Simulation summary

Compound & Space group & System & Theory & Remark & Result & observed \\
\hline
Sr2GaSbO6 & P4/mbm & - & MACE-MPA-0 (machine-learned potential) & - & average volume per atom 12.7 Å^3/atom & - \\
Cs$_2$SiBrI$_5$ & I4mm & - & PET-OMAD-S (machine-learned potential) & - & VRH shear modulus G 6.09 GPa; Hill-averaged Young's modulus 15.31 GPa; second-order elastic constant C$_{11}$ 20.38 GPa; second-order elastic constant C$_{12}$ 3.42 GPa; second-order elastic constant C$_{13}$ 7.67 GPa; second-order elastic constant C$_{33}$ 16.24 GPa & - \\
SnPb2SiGe4 & Amm2 & +1.5% biaxial strain in the (010) plane & r2SCAN & - & E$_{strain}$ 4.119 meV per atom; mean in-plane stress σ$_∥$ (positive = tensile) 1.550 GPa & - \\
HfTaSi$_2$ (hafnium tantalum silicide) & R$\bar{3}$m & +2% [11$\bar{2}$0] uniaxial strain & PET-OMat-S (machine-learned potential) & - & average volume per atom 18.1 Å^3/atom & - \\
PdPtSi$_2$ (palladium platinum silicide) & P2$_1$/m & - & optB88-vdW & - & average DOS within approximately ±0.2 eV of the Fermi level 0.252 states/eV per atom & - \\
InBGaAl$_2$N$_5$ & R3m & - & PBEsol & without LO-TO splitting & maximum zone-center phonon frequency (no LO-TO splitting) 1111 cm-1 & - \\
CrSb$_2$ (chromium antimonide) & Fdd2 & - & LDA & - & average DOS within approximately ±0.4 eV of the Fermi level 0.422 states/eV per atom; maximum atom-resolved spin moment 2.501 μB & CrSb2 (phase not stated): ordered moment 1.94 μB (for Cr, 4 K, neutron diffraction) \\
intermetallic LiRhAl$_2$ & Fm$\bar{3}$m & cell parameters taken from LiRhGa$_2$ & PBEsol & - & bulk modulus B 127 GPa & - \\
ordered Mg$_{0.5}$Cd$_{0.5}$S & R3m & - & MACE-MPA-0 (machine-learned potential) & - & average volume per atom 24.7 Å^3/atom & - \\
ScBiAl$_2$O$_6$ (scandium bismuth aluminum oxide) & R3 & biaxially strained by +3% in the (0001) plane & SevenNet-l3i5 (machine-learned potential) & - & E$_{strain}$ 23.17 meV per atom; mean in-plane stress σ$_∥$ (positive = tensile) 11.15 GPa & - \\
B$_6$N$_5$As & P$\bar{6}$2m & - & r2SCAN+rVV10 & - & theoretical electronic band gap 1.22 eV & - \\
MgO (magnesium oxide) & Fm$\bar{3}$m & - & PBE & without LO-TO splitting & maximum zone-center phonon frequency (no LO-TO splitting) 373 cm-1 & highest zone-centre phonon 396 cm⁻¹ (rocksalt, single crystal, 300 K, infrared spectroscopic ellipsometry) \\
TaN & P63/mmc & on the lattice of MoN & PBE & - & average DOS within approximately ±0.2 eV of the Fermi level 0.271 states/eV per atom & - \\
InGa3Al2P6 & Pm & - & GFN1-xTB (tight binding) & - & bulk modulus B 71 GPa & - \\
fcc Pt & - & - & PBEsol & - & average DOS within approximately ±0.2 eV of the Fermi level 1.800 states/eV per atom; ⟨v$_F$⟩ 4.329 10⁵ m/s; VRH shear modulus G 65.43 GPa; Hill-averaged Young's modulus 182.6 GPa; second-order elastic constant C$_{11}$ 356.8 GPa; second-order elastic constant C$_{12}$ 256.0 GPa & shear modulus 61 GPa (polycrystal, 291 K, pure, cast), Young's modulus 172 GPa (in tension), C11 347 GPa (fcc), C12 251 GPa (cubic, single crystal, 298 K) \\
CoNi2Sn6 & I4/mmm & - & r2SCAN+rVV10 & - & average DOS within approximately ±0.2 eV of the Fermi level 0.354 states/eV per atom & - \\